DFT results

| crystal | space group | case | method | remark | result | experiment |
|---|---|---|---|---|---|---|
| AlBNSb | R3m, no. 160 | - | PET-OMat-S (machine-learned potential) | - | formation energy -0.20 eV per atom | - |
| Fe2Ni3 | P-3m1, no. 164 | under biaxial strain of -1.5% in the (0001) plane | GGA-PBE | - | magnetic moment 1.39 μB per atom | unstrained Fe0.4Ni0.6 (alloy, Fm-3m): saturation moment per atom = 1.45 μB |
| lutetium trifluoride | P-3c1, no. 165 | uniaxial ε_[0001] = +3.6%, ε_⊥ = 0 | PBE+D3 | - | electron effective mass 0.48 electron masses | - |
| rock-salt ZrN | Fm-3m | - | GGA-PBEsol | - | density of states at the Fermi level 0.327 states/eV per atom; mean Fermi velocity 10.42 10⁵ m/s; shear modulus (Hill average) 162.4 GPa; Young's modulus (Hill average) 406.0 GPa; elastic constant C11 590.1 GPa; elastic constant C12 110.7 GPa | shear modulus = 160 GPa, Young's modulus = 510 GPa (fcc), C11 = 471 GPa (rock salt), C12 = 88 GPa (295 K, neutron scattering) |
| YAl5N6 | P-3m1, no. 164 | - | PBE0@PBE | - | calculated smallest direct gap 3.205 eV | - |
| PtCoGe | F-43m, no. 216 | - | PET-OMat-S (machine-learned potential) | - | lowest optical phonon at the zone centre (negative if imaginary) 182.9 cm⁻¹ | - |
| Bi2Te | P-3m1, no. 164 | ε_biax = +1.5% in the (0001) plane, all other strains zero | GGA-PBE | - | energy relative to the unstrained cell 3.455 meV/atom; mean in-plane stress, positive in tension 0.973 GPa | - |
| HgZnSe2 | P3m1, no. 156 | - | HSE06 | - | calculated band gap 0.62 eV | - |
| tungsten(IV) selenide | - | two-dimensional structure | PET-OMat-S+D3(BJ) (machine-learned potential) | - | lowest optical phonon at the zone centre (negative if imaginary) 169.4 cm⁻¹ | - |
| WMo3S4Te4 | Pm, no. 6 | under biaxial strain of -3% in the (001) plane | rev-vdW-DF2 | - | lattice constant a 5.591 Å; lattice constant b 3.244 Å; lattice constant c 13.78 Å; density 7.378 g/cm³; mean distance to the nearest neighbour 2.502 Å; shortest distance from Mo to its first shell of neighbours 2.393 Å | - |
| cadmium(II) chloride | P-4m2, no. 115 | - | PBE0@PBE | - | calculated band gap 5.06 eV | CdCl2 (phase not stated): band gap = 6.7 eV (35 K, approximate, onset of interband transition above exciton peak, reflectance) |
| α-SnO | P4/nmm | - | LDA | - | formation energy -1.39 eV per atom | formation enthalpy = -285.8 kJ/mol, or -1.481 eV/atom (298 K) |
| MgCu2-type SrAl2 | Fd-3m | - | GGA-PBEsol | - | volume 22.9 Å³ per atom | - |
| phenacite-type germanium(IV) nitride | - | - | GGA-PBE | - | static dielectric constant 10.3 | Ge3N4 (phase not stated): static permittivity = 6.5 (film) |
| Cd2HgS3 | I-4m2 | +1% biaxial strain in the (001) plane | GGA-PBEsol | - | volume 25.2 Å³ per atom | - |
| Hf3V2N5 | Immm, no. 71 | at the lattice parameters of Hf3Zr2N5 | GGA-PBE | doubtful | magnetic moment 0.33 μB per atom | - |